First-principles data

formula; symmetry; lab value; method; calculated VBM–CBM gap [eV]
orthorhombic BaScCuS3; Cmcm; band gap 2.06 eV (powder, diffuse reflection spectroscopy); DFT-HSE06; 1.77